Computed values

Al₆VTa [Cmmm], +1% (010) biaxial strain
functional: DFT (r2SCAN)
DOS near EF (about ±0.4 eV): 0.203 states/eV per atom
strain energy per atom: 3.213 meV/atom
⟨σ∥⟩ (tension positive): 3.418 GPa

InSb4Te7 [P-3m1]
functional: rev-vdW-DF2
V/N: 32.2 Å³/atom

IrNi5CuAg [Immm]
functional: DFT (r2SCAN)
remark: doubtful: it includes the strain energy of another functional's geometry
E_form: 0.17 eV atom⁻¹

gallium(III) telluride [Imm2]
functional: PBEsol+D3
V/N: 29.6 Å³/atom

Ba3In2O6 [I4/mmm], -2.4% biaxial strain in the (001) plane, other dimensions held
functional: DFT (r2SCAN)
optical transition energy (median): 8.601 eV
strain energy per atom: 18.30 meV/atom
⟨σ∥⟩ (tension positive): -7.053 GPa

cubic calcium ruthenium trioxide
functional: hybrid DFT (HSE06)
DOS near EF (about ±0.2 eV): 0.153 states/eV per atom
spin polarisation in the vicinity of the Fermi level: -99.88 %
largest atomic spin magnetic moment: 1.247 μ_B

TiW₄Nb₂Ta [R3̄m]
functional: DFT (PBEsol)
remark: without LO-TO splitting
top zone-centre optical mode: 271 1/cm

Bi2S2Te [I4/mmm]
functional: r2SCAN+D4
reflectance at 589 nm: 54.79 %
index of refraction at 589 nm: 5.314
extinction coefficient at 589 nm: 2.675
index of refraction at 193 nm: 1.260
extinction coefficient at 193 nm: 1.766

KNaSe [Cmme]
functional: DFT (PBEsol)
electron effective mass m*: 0.24 mₑ

corundum-type indium sulfide, uniaxial strain ε = +0.75% along [0001]
functional: DFT (PBEsol)
mh* (harmonic average over directions): 0.663 mₑ
strain energy per atom: 0.296 meV/atom
applied uniaxial stress (σ > 0 for tension): 0.617 GPa

Al₆Cu₂CoRu [P3m1]
functional: DFT (PBEsol)
E_form: -0.40 eV atom⁻¹

SnAg₄Au₄ [I4/mmm]
functional: vdW-DF-cx
DOS near EF (about ±0.2 eV): 0.278 states/eV per atom

Al₄Pd₅Sc [P4/mmm]
functional: vdW-DF3-opt2
V/N: 14.9 Å³/atom

Ga₃Rh₄Ge [R3]
functional: DFT (PBEsol)
density ρ: 10.35 g cm⁻³
nearest-neighbor distance averaged over all atoms: 2.492 angstrom
lattice constant a: 6.828 angstrom
lattice parameter c: 8.266 angstrom
average of the 13 shortest interatomic distances from the Rh site: 2.752 angstrom

Ti₄CaBa₃O₁₀ [I4/mmm], in the Ba₃EuTi₄O₁₀ lattice
functional: rMS-RPBEl
remark: doubtful: the cells may be in different spin or electronic states, so their differences needn't come from the stated change
DOS near EF (about ±0.4 eV): 0.343 states/eV per atom

cerium disilicide [I4₁/amd]
functional: hybrid DFT (HSE06)
DOS near EF (about ±0.2 eV): 0.914 states/eV per atom

PbSiGe₂ [Amm2], uniaxial strain ε = -1.6% along [100]
functional: DFT (r2SCAN)
DOS near EF (about ±0.2 eV): 0.070 states/eV per atom
strain energy per atom: 2.264 meV/atom
applied uniaxial stress (σ > 0 for tension): -1.662 GPa

ZnPbMg₂Te₄ [Cm]
functional: DFT (LDA)
theoretical minimum vertical band gap: 1.513 eV

ZnS₂C₂Se₆F₆ [R3̄], at 8 GPa
functional: r2SCAN+D3(BJ)
lattice constant a: 5.879 angstrom
lattice parameter c: 26.37 angstrom
density ρ: 4.678 g cm⁻³
nearest-neighbor distance averaged over all atoms: 1.872 angstrom
minimum first-shell coordination distance d_min of S: 1.810 angstrom
d_max from S to its first coordination shell: 1.810 angstrom

Na₂HCl [P4/mmm]
functional: DFT (PBEsol)
remark: without LO-TO splitting
top zone-centre optical mode: 518 1/cm

TeSe [P1], uniaxial strain ε = +1% along [100]
functional: HSE06+D3
V/N: 31.7 Å³/atom

PdCs₂H₆ [Fm3̄m]
functional: DFT (LDA)
incompressibility: 16 GPa

YAgSSe [P21], at 4 GPa
functional: hybrid DFT (HSE06)
theoretical minimum vertical band gap: 1.895 eV

gamma-MgH2 [Pbcn], -1.6% uniaxial strain along [010]
functional: DFT (PBEsol)
V/N: 9.7 Å³/atom
observed: unstrained MgH2 (P42/mnm): volume 10.27 Å³/atom (diffraction)

YGe2 [I41/amd], +2% biaxial strain in the (001) plane
functional: DFT (r2SCAN)
DOS near EF (about ±0.2 eV): 0.317 states/eV per atom
strain energy per atom: 7.787 meV/atom
⟨σ∥⟩ (tension positive): 2.780 GPa

Co2NiPt3 [P3m1]
functional: EAM (force field)
V/N: 12.9 Å³/atom

Al₃AgNiCo [I4/mmm], I4/mmm-type order, 80% pairs of dissimilar atoms
functional: TM
DOS near EF (about ±0.4 eV): 0.499 states/eV per atom

Fe₄NbTa [P3̄m1]
functional: GAM
net magnetization: 1.50 μ_B/atom

Al₆RhIrTa₄ [P3̄m1]
functional: PET-OMAD-S (machine-learned potential)
V/N: 15.1 Å³/atom

BaTiP2 [R-3m]
functional: SCAN+rVV10
E_form: -1.09 eV atom⁻¹

Ge3Si7 [Cm], on the lattice of Sn3Si7
functional: DFT (PBEsol)
remark: doubtful
electron effective mass m*: 0.17 mₑ

W₃NbS₇Se [P3m1], at 4 GPa
functional: rev-vdW-DF2
lattice constant a: 3.184 angstrom
lattice parameter c: 23.80 angstrom
density ρ: 7.534 g cm⁻³
nearest-neighbor distance averaged over all atoms: 2.428 angstrom
minimum first-shell coordination distance d_min of Nb: 2.428 angstrom
d_max from Nb to its first coordination shell: 2.565 angstrom